DFT results

Cr3C2 [P4/mbm] by rSCAN -> mean density of states in a window of roughly ±0.2 eV centred on E_F 0.870 states/eV per atom
TiPbSe₃ [Amm2, #38] by r²SCAN -> effective mass of electrons 0.90 m_0
Sc4RhCo2Ag [R-3m] by PBEsol -> theoretical E_gap 0.00 eV
AlB2-type TiB2 [P6/mmm], +3.6% uniaxial strain along [11-20], other dimensions held by v2-sregTM -> mean density of states in a window of roughly ±0.2 eV centred on E_F 0.136 states/eV per atom
Pt₅Co [C2/m, #12] by EAM (force field) -> compression modulus 283 GPa
ZnRhSr₂ [R3m, #160] by SevenNet-l3i5 (machine-learned potential) -> second-order elastic constant C44 2.60 GPa, VRH Poisson's ratio 0.323, longitudinal wave velocity of the polycrystalline aggregate 2.494 km/s, v_t (polycrystal) 1.275 km/s, Debye temperature derived from elastic moduli 131.1 K
TaN [P6̄2m, #189], shear strain of +1.2% between the [11̄00] and [112̄0] directions by SCAN -> mean density of states in a window of roughly ±0.2 eV centred on E_F 0.091 states/eV per atom
BiAs₇O₁₂ [P1, #1] by rev-vdW-DF2 -> cell volume per atom 15.1 Å³ per atom
FeTi₂ [I4/mmm, #139] by EAM (force field) (remark: doubtful: it relaxed to a cell whose proportions differ from the given one's by over 8%) -> lowest ω_opt(Γ) (< 0 if imaginary) 212.5 cm⁻¹
ReLi₃H₆ [Fm3̄m, #225] by r²SCAN -> mean density of states in a window of roughly ±0.2 eV centred on E_F 0.313 states/eV per atom, spin polarization ratio near the Fermi energy -100 %, maximum local spin moment 1.896 Bohr magnetons
Ru4Co2PtNi [Amm2] by PBEsol -> cell volume per atom 12.5 Å³ per atom
Co₃MnY₂ [R3̄m, #166] by MS2 -> mean density of states in a window of roughly ±0.2 eV centred on E_F 0.763 states/eV per atom, spin polarization ratio near the Fermi energy -25.92 %, maximum local spin moment 3.031 Bohr magnetons
C₁₀H₄F₂O₂Se [Pnma, #62] by SevenNet-l3i5+D3(BJ) (machine-learned potential) -> ΔE_f -0.25 eV per atom
RuCrP [Pnma, #62], +2.4% biaxial strain in (001), no Poisson relaxation by PBEsol -> theoretical E_gap 0.18 eV
Bi₂SbSe₄ [Imma, #74] by LDA (remark: without LO-TO splitting) -> highest-frequency Γ mode without LO–TO splitting 170 cm⁻¹
Fe₄Pd₃Pt [I4/mmm, #139], in the ferromagnetic phase by PBEsol -> lattice parameter a 3.777 Å, lattice parameter c 14.83 Å, mass per unit volume 11.58 g/cc, average nearest-neighbor distance ⟨d_NN⟩ 2.643 Å
HfMnIrSn [F-43m] by SCAN -> cell volume per atom 15.8 Å³ per atom
GaAl6NP6 [Cm] by MACE-MPA-0 (machine-learned potential) -> Debye temperature derived from elastic moduli 508.8 K
Cu₂BaO₂ [I4₁/amd, #141], (001)-plane biaxial strain: +1% by r²SCAN -> cell volume per atom 16.7 Å³ per atom; vs experimental value: unstrained Cu2BaO2 (I41/amd): volume = 16.48 Å³/atom (diffraction)
BiInSnTe₄, two-dimensional crystal, +3% uniaxial strain along the shortest lattice vector by PBEsol (remark: doubtful) -> E_vac − E_CBM 4.87 eV
PSO [I4/mmm, #139] by RPA@r²SCAN -> ΔE_f -0.14 eV per atom
CrNbHfN₃ [C2/m, #12] by MS-PBEl (remark: not the ground state; doubtful: it includes the strain energy of another functional's geometry) -> ΔE_f -1.01 eV per atom
HgCd₅STe₅ [Pmm2, #25] by PBEsol -> strong-absorption onset (α = 10 μm⁻¹) 1.868 eV, spectral reflectance at 589 nm 32.84 %, n(589 nm) 3.488, extinction coefficient κ (λ = 589 nm) 0.795, n(193 nm) 1.274, extinction coefficient κ (λ = 193 nm) 2.245
Mo₇Ir [Fm3̄m, #225] by PBEsol+DMFT -> largest persistent d-electron local moment in the paramagnet 0.122 Bohr magnetons, maximum instantaneous local moment of a d shell 1.776 Bohr magnetons, quasiparticle mass renormalization 1.114
Bi2Se3 [P21/m] by r²SCAN -> lattice parameter a 7.387 Å, b 4.163 Å, lattice parameter c 10.38 Å, mass per unit volume 6.813 g/cc, average nearest-neighbor distance ⟨d_NN⟩ 2.851 Å, conventional unit cell angle β 90.35 deg; vs experimental value: Bi2Se3 (paraguanajuatite, R-3m): density = 7.68 g/cm³ (single crystal)
Mn₆Pt₂Fe [C2/m, #12], same cell size and shape as FePt₂Ni₆ by PBEsol+DMFT -> largest persistent d-electron local moment in the paramagnet 2.120 Bohr magnetons, maximum instantaneous local moment of a d shell 2.813 Bohr magnetons
TiPbLa₂O₆ [R3, #146] by SevenNet-0 (machine-learned potential) -> cell volume per atom 16.1 Å³ per atom
Ta6PdSn [P3] by PET-OMAD-S (machine-learned potential) -> lowest ω_opt(Γ) (< 0 if imaginary) 68.96 cm⁻¹
Zn₃La₂Si [Fmmm, #69] by r²SCAN -> mean density of states in a window of roughly ±0.4 eV centred on E_F 0.730 states/eV per atom
ScRh2PtB [P4/mmm], on the lattice of ScRh2NiB by PBEsol -> mean density of states in a window of roughly ±0.2 eV centred on E_F 0.077 states/eV per atom
La₄AsTe₃ [Cmmm, #65] by HSE06 -> mean density of states in a window of roughly ±0.2 eV centred on E_F 0.425 states/eV per atom
PN₂F₅ [Immm, #71] by r²SCAN+D3(BJ) -> effective mass of electrons 1.35 m_0